Crystal, Space group, Case, Theory, Remark, Result, measured
SnSi7C2Ge6, "Cm, monoclinic", "N dopant on a C site (4-fold site), 1 of 6 replaced", PBEsol, -, lattice constant a 6.553 Å; lattice constant b 3.786 Å; lattice constant c 24.80 Å; mean distance from the doped site to its nearest neighbour 1.821 Å; change in volume per atom 0.222 %, -
TaAlBa2O6, "R-3m, rhombohedral", "Zn dopant on an Al site (site 1 of 2), 1 of 4 replaced", r2SCAN, -, substitution energy 5.86 eV, -
HgCdS2, "P-4m2, tetragonal", "(100) face, t_film = 18.6 Å", r2SCAN, -, surface energy 0.35 J/m², -
Ga4NiCo2Ir, "R-3m, rhombohedral", -, PET-OMat-S (machine-learned potential), -, formation energy -0.30 eV per atom, -
V2SrP4O14, "P-1, triclinic", "As dopant on a P site (site 1 of 2), 1 of 8 replaced", r2SCAN, -, net spin moment of the cell 8 μB; largest spin moment on one atom 1.861 μB, -
Pt8Ti, "I4/mmm, tetragonal", "(100) face, t_film = 8.3 Å", HSE06, -, work function 5.31 eV, -
ZnCo2Sc2, "Immm, orthorhombic", -, MGGAC, -, density of states within about 0.2 eV of the Fermi level 0.628 states/eV per atom, -
Hf4Zr3Ti3Rh2, R-3m, -, WC, doubtful: it includes the strain energy of another functional's geometry, formation energy -0.26 eV per atom, -
hexagonal Gd2O2S, P-3m1, "N substituting for O, 8.33% N", HSE06, doubtful, calculated widest gap near the Fermi level 2.315 eV; calculated gap between filled and empty levels 1.214 eV; net spin moment of the cell 83 μB; largest spin moment on one atom 6.849 μB, "undoped Gd2O2S (P-3m1): optical gap 4.6 eV (roughly, at an unstated temperature)"
Al2GeSe, "I-42d, tetragonal", "I dopant on a Se site, 1 of 10 replaced", HSE06, doubtful: it includes the strain energy of another functional's geometry, substitution energy 2.50 eV, -
Rh4NiIn5, P4/mmm, "Pb substituting for In (site 1 of 3), 1 in 20", PBEsol, -, density of states within about 0.4 eV of the Fermi level 0.460 states/eV per atom, -
ZnRu4V3, "R-3m, rhombohedral", "(11-20) face, t_film = 10.5 Å", HISS, -, density of states within about 0.2 eV of the Fermi level 0.323 states/eV per atom, -